DFT results

Mg5Ti3 (space group I4/mmm); DFT (PBEsol) (remark: without LO-TO splitting); top zone-centre optical mode: 307 1/cm
In4SiGe3O14 (space group R-3m); DFT (PBEsol); volume per atom: 10.3 Å^3/atom
Ti3C2V (space group P63/mmc); HISS (remark: without LO-TO splitting); top zone-centre optical mode: 725 1/cm
ZrV5C6 (space group P4/mmm); DFT (PBEsol); theoretical density: 6.112 g/cm^3; mean nearest-neighbour distance: 2.039 Å; length of lattice vector a: 3.001 Å; c-axis lattice parameter: 12.61 Å; average of the 6 shortest interatomic distances from the V site: 2.105 Å
Zr3Sn (space group Cmcm); r2SCAN+SOC; mean density of states in a window of roughly ±0.2 eV centred on E_F: 0.710 states/eV per atom
Ga2Al4P3Bi3 (space group P-4m2), in the Ga2Al4P3Sb3 lattice; r2SCAN meta-GGA; mean nearest-neighbour distance: 2.464 Å; average of the 4 shortest interatomic distances from the Bi site: 2.639 Å
CsKBr2 (space group R-3m), at 3 GPa; GLLB-SC; calculated E_g (direct): 8.535 eV
rubidium pentafluoroantimonate(III) (space group Cmcm); DFT (PBEsol) (remark: doubtful); m_h* (harmonic average over directions): 7.574 m₀
VCoGe (space group P63/mmc); DFT (PBEsol); volume per atom: 12.1 Å^3/atom
InGa6P7 (space group R3m), under biaxial strain of -1% in the (0001) plane; MACE-MPA-0 (machine-learned potential); elastic strain energy: 2.154 meV atom⁻¹; direction-averaged in-plane stress σ_ip (positive for tension): -1.610 GPa
Ti6Ga2C (space group P4/mmm); HSE06 hybrid DFT; calculated E_gap: 0.00 eV
CdMg3Se3Te (space group R3m); PBEsol+U; volume per atom: 28.3 Å^3/atom
PdNiGe (space group P4/nmm); AM05; lowest optical phonon frequency at Γ (imaginary shown as negative): 101.2 1/cm
MgGaAlSe2Te2 (space group C2); HSE06 hybrid DFT; calculated E_g (direct): 2.446 eV
Al5P2AsSb2 (space group R3m), in the Ga5P2AsSb2 lattice; HSE06 hybrid DFT; calculated E_gap: 0.91 eV
Ge3As4 (space group P-43m); PET-OMAD-S (machine-learned potential); volume per atom: 22.7 Å^3/atom
K2SiGeH6 (space group Pm); r2SCAN meta-GGA; effective mass of electrons: 0.66 m₀
indium(II) sulfide (space group R-3m); r2SCANh; calculated E_gap: 1.82 eV [experiment: InS (orthorhombic, Pnnm): band gap 1.9 eV]
Ta6C5 (space group C2/m); r2SCAN meta-GGA; lowest optical phonon frequency at Γ (imaginary shown as negative): 113.4 1/cm
Fe2P-type Pd2Ge, under biaxial strain of +3% in the (0001) plane; HISS; volume per atom: 14.9 Å^3/atom
MgCdO2 (space group R3m); r2SCAN meta-GGA; lowest optical phonon frequency at Γ (imaginary shown as negative): 87.76 1/cm
YWN3 (space group Pm), under biaxial strain of +2.4% in the (001) plane; WC; calculated E_g (direct): 1.072 eV
chalcopyrite zinc tin diarsenide, under biaxial strain of +1% in the (001) plane; HSE12s; volume per atom: 25.6 Å^3/atom [experiment: unstrained ZnSnAs2 (I-42d): volume 25.04 Å³/atom (diffraction)]
CuHg2BSe4 (space group I-4); r2SCAN meta-GGA; lowest optical phonon frequency at Γ (imaginary shown as negative): 26.75 1/cm
ZnGa2SnN4 (space group I-4); DFT-LDA; volume per atom: 12.1 Å^3/atom
VSn (space group R-3m), in the SiSn lattice; PET-OMat-S (machine-learned potential); lowest optical phonon frequency at Γ (imaginary shown as negative): -113.0 1/cm
Ni2Ga2Al (space group P-3m1); DFT (PBEsol); calculated E_gap: 0.00 eV
Pb4SnS3Se2 (space group Imm2), under biaxial strain of -2% in the (100) plane; r2SCAN meta-GGA; volume per atom: 26.7 Å^3/atom
YScTi (space group I4mm); r2SCAN meta-GGA; ΔH_f: 0.19 eV/atom
InAl5N4As2 (space group R3); mBJ; m_h* (harmonic average over directions): 0.690 m₀
inverse perovskite La3InO, P = 1 GPa; r2SCAN+SOC; volume per atom: 25.9 Å^3/atom
Ca3BiBrCl2 (space group P4/mmm); vdW-DF2; effective mass of electrons: 0.43 m₀